Within SevenNet-0 (machine-learned potential), Na2RhO2F [P-3m1] (remark: without LO-TO splitting) is found to have a highest Γ-point phonon frequency of 424 cm⁻¹. Hf5S [C2/m] was studied in MACE-MPA-0 (machine-learned potential) (remark: without LO-TO splitting), where its highest Γ-point phonon frequency equals 303 cm⁻¹. Ta2Cu [Fmmm] was studied in HSE06 (remark: without LO-TO splitting), where its highest Γ-point phonon frequency equals 198 cm⁻¹. WMo2 [P-1] was studied in PBEsol (remark: without LO-TO splitting), where its highest Γ-point phonon frequency equals 265 cm⁻¹. BCl [P42/nmc] was studied in LDA (remark: without LO-TO splitting), where its highest Γ-point phonon frequency equals 1379 cm⁻¹. When BCl (P42/nmc) is measured, the highest zone-centre phonon is 1302 cm⁻¹ (Raman and infrared spectroscopy). Within PBEsol, V3Nb3Pt2 [R32] (remark: without LO-TO splitting) is found to have a highest Γ-point phonon frequency of 289 cm⁻¹. Within r2SCAN+D3(BJ), zinc-blende strontium monoxide [F-43m] (remark: without LO-TO splitting) is found to have a highest Γ-point phonon frequency of 331 cm⁻¹. As measured, SrO (Fm-3m) has a highest zone-centre phonon of 227 cm⁻¹ (infrared dielectric response). Within WC, SrAlO3 [Pm-3m] (+1.5% shear strain between [110] and [001]) (remark: without LO-TO splitting) is found to have a highest Γ-point phonon frequency of 663 cm⁻¹.